Within SevenNet-0 (machine-learned potential), Cl1 Lu1 P1 Sc1 (space group R3m, no. 160) is found to have a Hill shear modulus of 23.74 GPa, a Hill-averaged Young's modulus of 59.11 GPa, an elastic stiffness coefficient c11 of 87.60 GPa, an elastic stiffness coefficient c12 of 49.79 GPa, an elastic stiffness coefficient c13 of 16.38 GPa and an elastic stiffness coefficient c33 of 44.17 GPa.

VFe5Co4 (space group P4/mmm) was studied in PET-OMat-S (machine-learned potential), where its Hill shear modulus equals 73.06 GPa, its Hill-averaged Young's modulus equals 192.3 GPa, its elastic stiffness coefficient c11 equals 226.6 GPa, its elastic stiffness coefficient c12 equals 151.6 GPa, its elastic stiffness coefficient c13 equals 144.5 GPa and its elastic stiffness coefficient c33 equals 233.4 GPa.

Cd1 Na1 P1 (space group P63mc, no. 186) was studied in PET-OMAD-S+D3(BJ) (machine-learned potential), where its Hill shear modulus equals 18.48 GPa, its Hill-averaged Young's modulus equals 46.77 GPa, its elastic stiffness coefficient c11 equals 105.1 GPa, its elastic stiffness coefficient c12 equals 36.32 GPa, its elastic stiffness coefficient c13 equals 9.58 GPa and its elastic stiffness coefficient c33 equals 33.92 GPa.

Within SevenNet-l3i5 (machine-learned potential), Mo1 O6 Re1 (space group P4/nmm, no. 129) is found to have a Hill shear modulus of 72.01 GPa, a Hill-averaged Young's modulus of 183.2 GPa, a highest zone-center phonon frequency of the computed cell of 885.8 cm^-1, a νH of 0.272, an aggregate compressional wave velocity VP of 6.445 km s⁻¹ and a polycrystalline transverse sound velocity of 3.607 km s⁻¹.

Cr1 Si2 (space group I4/mmm, no. 139) was studied in DFT (PBEsol), where its Hill shear modulus equals 181.6 GPa, its Hill-averaged Young's modulus equals 422.9 GPa, its total-energy difference E − E_P6222 equals -13.46 meV per atom, its νH equals 0.164, its aggregate compressional wave velocity VP equals 9.363 km s⁻¹ and its polycrystalline transverse sound velocity equals 5.935 km s⁻¹. Experiment gives Cr1 Si2 (P6222) a shear modulus of 153.3 GPa (single crystal), a Young's modulus of 347 GPa and a Poisson's ratio of 0.18.

C3 N1 Ti4 (space group Pm-3m, no. 221) was studied in GFN1-xTB (tight binding), where its Hill shear modulus equals 136.3 GPa, its Hill-averaged Young's modulus equals 349.1 GPa, its elastic stiffness coefficient c11 equals 449.6 GPa, its elastic stiffness coefficient c12 equals 172.9 GPa, its elastic stiffness coefficient c44 equals 135.0 GPa and its νH equals 0.281.

wurtzite InSb (space group P63mc, no. 186) (Cmc21 symmetry before relaxation) was studied in r2SCAN+SOC (remark: doubtful), where its Hill shear modulus equals 21.16 GPa, its Hill-averaged Young's modulus equals 54.58 GPa, its elastic stiffness coefficient c11 equals 74.28 GPa, its elastic stiffness coefficient c12 equals 31.95 GPa, its elastic stiffness coefficient c13 equals 22.17 GPa and its elastic stiffness coefficient c33 equals 88.47 GPa. In experiments on InSb (F-43m), the shear modulus is 22.1 GPa (isotropic average of measured elastic constants). In experiments on InSb (zincblende, F-43m), the Young's modulus is 61.9 GPa (isotropic polycrystal average).

Within optB88-vdW, cubic BaSnO3 (space group Pm-3m) is found to have a Hill shear modulus of 91.64 GPa, a Hill-averaged Young's modulus of 217.8 GPa, an elastic stiffness coefficient c11 of 228.8 GPa, an elastic stiffness coefficient c12 of 60.27 GPa, an elastic stiffness coefficient c44 of 96.92 GPa and a νH of 0.188. Measurements on it find a shear modulus of 99.9 GPa (cubic, ceramic), a Young's modulus of 244 GPa (ceramic, 298 K, 95% dense) and a Poisson's ratio of 0.22 (cubic, ceramic, 298 K, about 95% dense, derived from measured E and G).